First-principles data

| Crystal | Space group | Case | Functional | Remark | Result | lab value |
|---|---|---|---|---|---|---|
| SnPb₄MgSe₅S | Pm | - | PBE | - | V/N 27.9 Å^3/atom | - |
| SnZrS₂Se₂ | Pm | 2D form, 2 layers | LDA | doubtful | electron work function 6.28 eV | - |
| MgS | P6₃mc | V(Mg)⁰ (site 1 of 2), 32-atom cell, S-rich | PET-OMat-S (machine-learned potential) | - | ΔEf 2.78 eV | - |
| hcp Zn | - | (10-10) facet, 6.8 Å film | PBE | - | ⟨dNN⟩ 2.626 Å; height difference between the highest and lowest nuclei in the film 4.883 Å; shortest interatomic distance d_min 2.626 Å | - |
| NiIr3 | Pm-3m | - | r2SCAN | doubtful | ΔE_mix vs. Fm-3m Ir and Fm-3m Ni 72.00 meV atom⁻¹ | - |
| PAsO4 | Pnma | - | HSE06@PBE | - | theoretical lowest direct band-gap energy E_dir 6.357 eV | - |
| TiSrO₃ | Pm | Oᵢ⁰, 30-atom cell | PBEsol+U | - | theoretical maximum gap around the Fermi energy 2.387 eV; theoretical ε(lowest unoccupied) − ε(highest occupied) 2.387 eV | undoped TiSrO3 (cubic perovskite, Pm-3m): band gap = 3.2 eV |
| Ta₂Si | Fm-3m | B(Si), 1 in 8 | PBE | - | lattice parameter a 6.000 Å; average distance from the dopant site to its 8 nearest neighbors 2.480 Å; per-atom volume change ΔV/V0 -2.310 % | - |
| Y4P2Se2S | P-42m | - | PET-MAD-S 1.6 (machine-learned potential) | - | enthalpy of formation -1.52 eV atom⁻¹ | - |
| Al₄TeSeS₂ | - | V(Te)⁰ in a sheet, 32-atom cell | HSE06@PBE | - | theoretical maximum gap around the Fermi energy 1.864 eV; theoretical ε(lowest unoccupied) − ε(highest occupied) 1.864 eV | - |
| VGe2Sb | R3m | (11-20) surface, 5.4 Å film | PBEsol | - | ⟨dNN⟩ 2.510 Å; height difference between the highest and lowest nuclei in the film 4.426 Å | - |
| θ-Ga₂Cu | - | Pt(Cu), under -0.75% of biaxial strain in the (001) plane, 12.5% Pt | PBEsol | - | N(E) within ~0.4 eV of EF 0.260 states/eV per atom | - |
| MgZnSc4S8 | F-43m | - | r2SCAN | - | volumetric mass density 2.948 g cm⁻³; ⟨dNN⟩ 2.449 Å; lattice parameter a 10.58 Å; mean Mg–neighbor distance (4 nearest neighbors) 2.427 Å; mean Zn–neighbor distance (4 nearest neighbors) 2.375 Å | - |
| Sn₂NaAs₂ | R-3m | - | PBE | - | lattice parameter a 4.068 Å; c 28.05 Å; volumetric mass density 5.084 g cm⁻³; ⟨dNN⟩ 2.801 Å; shortest interatomic distance d_min 2.721 Å | a = 4, c = 27.562 Å (rhombohedral layered Zintl phase, hexagonal setting, powder XRD) |
| Mo₂SeTe₃ | P3m1 | V(Se)⁰, 24-atom cell | HSE06 | doubtful: the step to a band edge, which was taken from another method's bands, may not hold here | theoretical ε(lowest unoccupied) − ε(highest occupied) 0.000 eV | - |
| Zr2GeSiO8 | I-4 | neutral Zr vacancy (site 2 of 2), 24-atom cell, from the pure elements | PBE | doubtful: it includes the strain energy of another functional's geometry | ΔEf 16.16 eV | - |
| Ga₂InAsSb₂ | I-4m2 | Cd(In), 1 in 5 | r2SCAN | doubtful | M_tot per cell 0.248 Bohr magnetons; highest spin magnetic moment among all atomic sites 0.015 Bohr magnetons | - |
| NiAsSe | P213 | - | PBE | - | N(E) within ~0.4 eV of EF 0.501 states/eV per atom | - |
| tetragonal ZrO₂ | - | (101) facet, 11.8 Å film | LDA | - | CBM depth below vacuum 3.43 eV | ZrO2 (phase not stated): electron affinity = 2.4 eV |
| TiHfC | R3m | P(C), under +0.5% of biaxial strain in the (0001) plane, 25% P | PBE | - | lattice parameter a 3.215 Å; c 15.36 Å; average distance from the dopant site to its 6 nearest neighbors 2.395 Å; per-atom volume change ΔV/V0 2.252 % | - |
| ZnMgCd₂S₃Te | Pm | Cd(Zn)⁰, 32-atom cell, from the pure elements | PBEsol | - | ΔEf 0.38 eV | - |
| La₂Br₅Cl | Pm | - | PBEsol | - | VRH shear modulus G 16.59 GPa; VRH Young's modulus 42.42 GPa; Γ-point frequency of the computational cell's topmost phonon branch 189.4 cm-1; mixing enthalpy with respect to P63/m LaCl₃ and P63/m LaBr₃ 3.526 meV atom⁻¹; Poisson's ratio (Hill) 0.278; isotropic aggregate VP 3.281 km s⁻¹ | - |
| FeSe | P6₃mc | (10-10) facet, 10.1 Å film | PBE | not the ground state | surface energy σ -0.42 J/m2 | - |
| YCoGa5 | P4/mmm | neutral Y vacancy, 28-atom cell | PBE | - | N(E) within ~0.4 eV of EF 0.379 states/eV per atom | - |